DFT results

According to DFT-PBEsol, Mg₂La₂Sb₂C (I4/mmm) has a DOS within ~0.2 eV of EF of 0.217 states/eV per atom, a Voigt–Reuss–Hill shear modulus of 37.16 GPa, a Young's modulus E in the Hill approximation of 92.42 GPa, a second-order elastic constant C11 of 118.9 GPa, a second-order elastic constant C12 of 58.29 GPa and a second-order elastic constant C13 of 21.56 GPa. At the DFT (LDA) level, Nb₆FeBi₂ (P6̄2m) (-3% (112̄0) biaxial strain) shows a DOS within ~0.2 eV of EF of 0.795 states/eV per atom. At the LAK level, TaNb9 (P4/mmm) (-1% biaxial strain in the (001) plane) (remark: doubtful: the k-mesh, or the interpolation on it, may be too coarse) shows a DOS within ~0.2 eV of EF of 1.427 states/eV per atom. According to WC, Ni₅Sn₂ (P4/mmm) (at the lattice parameters of Pt₅Sn₂) has a DOS within ~0.2 eV of EF of 0.668 states/eV per atom. According to BLYP, Fe₂WCSn (P4/mmm) has a DOS within ~0.2 eV of EF of 0.597 states/eV per atom, a spin polarization near EF of -45.22 % and a maximum local spin moment of 1.891 Bohr magnetons. According to rev-vdW-DF2, HfTaC2 (R-3m) (-3% biaxial strain in the (10-10) plane, other dimensions held) has a DOS within ~0.2 eV of EF of 0.254 states/eV per atom, an average vF of 7.781 10⁵ m/s, a strain energy of 50.64 meV atom⁻¹ and a mean in-plane stress (negative in compression) of -25.24 GPa. At the DFT (r2SCAN) level, Sc₃InO (Pm3̄m) (+1.5% uniaxial strain parallel to [111]) shows a DOS within ~0.2 eV of EF of 0.675 states/eV per atom, a strain energy of 2.005 meV atom⁻¹ and a uniaxial normal stress (compression negative) of 2.478 GPa. According to r²SCAN+SOC, FeO (P6₃/mmc) has a DOS within ~0.2 eV of EF of 0.456 states/eV per atom, a maximum local spin moment of 3.663 Bohr magnetons and a maximum absolute site-resolved orbital moment m_orb of 0.054 Bohr magnetons. As measured, FeO (Fm-3m) has an ordered moment of 4.03 μB (for Fe, for the composition Fe₀.₉₉O, at 8 K, by neutron diffraction, on a powder).